When WSe2 (P-6m2) is measured, the optical gap is 1.74 eV (film, 1 layer, 0 K, photoluminescence of the neutral exciton). evGW@r2SCAN predicts that WSe$_2$ (tungsten(IV) selenide) [P-6m2, No. 187] (at 4 GPa) has a calculated band gap of 1.67 eV.
HSE06 gives Bi4 Cr1 Te7 [C2/m, No. 12] (+1.6% biaxial strain in the (010) plane) a magnetic moment of 0.33 μ_B/atom.
HSEsol gives Al2 Ga3 Hf3 [Pmmm, No. 47] (remark: without LO-TO splitting) a highest Γ-point phonon frequency of 313 1/cm.
HSE06+D3 predicts that C$_2$H$_{18}$CdN$_2$O$_{12}$S$_2$ [P-1, No. 2] (+0.8% biaxial strain in the (001) plane) has a calculated lowest direct bandgap of 6.772 eV.
PET-OMat-S (machine-learned potential) gives Au1 Ni1 Sn4 [P4/mmm, No. 123] a formation energy per atom of -0.13 eV per atom.
MS-PBEl gives Al2 As5 B2 In1 [P1, No. 1] (P1 order with 63% unlike pairs) a harmonic mean of the directional hole effective masses of 0.397 mₑ.
r2SCAN gives anti-CdI2-type Ti2O [P-3m1] (+1% uniaxial strain along [0001]) a mean lateral strain ε$_{lat}$ of -0.253 %.
r2SCAN gives B1 Ca1 Mg2 N3 [I4/mmm, No. 139] an elastic modulus C$_{33}$ of 172.6 GPa, an elastic modulus C$_{44}$ of 29.43 GPa, a Poisson's ratio (Voigt–Reuss–Hill average) of 0.318, an aggregate compressional wave velocity V$_P$ of 7.747 km/s, a polycrystalline transverse sound velocity of 4.004 km/s and a Debye temperature from elastic constants of 580.5 K.